{"formula": "cubic perovskite SrTiO3", "case": "+2% [001] uniaxial strain, lateral dimensions fixed", "measured": "SrTiO3 (Pm-3m): electron mass 1.5 mₑ (a cyclotron mass, at a low temperature, by quantum oscillations, on electron-doped single crystals)", "xc": "DFT-LDA", "electron effective mass [m_e]": 0.57}
{"formula": "LiInSe2", "sg": "P-4m2", "xc": "r2SCAN meta-GGA", "remark": "without LO-TO splitting", "highest optical phonon frequency at Γ [cm⁻¹]": 341}
{"formula": "ordered Cd0.5Zn0.5Te", "sg": "R3m, no. 160", "case": "-3.6% equibiaxial strain in (0001), other strain components zero", "xc": "PET-OMat-S (machine-learned potential)", "remark": "without LO-TO splitting", "highest optical phonon frequency at Γ [cm⁻¹]": 181}
{"formula": "BaPbO2S", "sg": "P4/mmm, no. 123", "xc": "WC", "remark": "doubtful", "density of states within about 0.2 eV of the Fermi energy [states/eV per atom]": 0.290}
{"formula": "Li2SbPO6", "sg": "R-3, no. 148", "xc": "PET-MAD-S 1.6 (machine-learned potential)", "G_Hill [GPa]": 130.8, "polycrystalline Young's modulus (Hill) [GPa]": 319.2, "C11 [GPa]": 366.0, "C12 [GPa]": 61.02, "C13 [GPa]": 136.6, "C33 [GPa]": 312.1}
{"formula": "MgZnO2", "sg": "Pmn21", "measured": "MgZnO2 (alloy, P63mc): band gap 4.5 eV (film)", "xc": "PBE+D3(BJ)", "calculated Eg (direct) [eV]": 1.724}
{"formula": "MgSnO2", "sg": "Imma", "case": "at 8 GPa", "xc": "PBE+D3(BJ)", "cell parameter a [Å]": 5.420, "b [Å]": 5.493, "c [Å]": 7.567, "ρ [g/cm³]": 5.160, "average nearest-neighbor distance [Å]": 2.034, "shortest bond length from Mg to its first coordination sphere [Å]": 1.986}
{"formula": "β-Si3N4", "sg": "P63/m, no. 176", "case": "-1.5% uniaxial deformation along [0001]", "xc": "PBE+D3", "harmonic average of the effective mass of holes over crystal directions [m_e]": 1.017}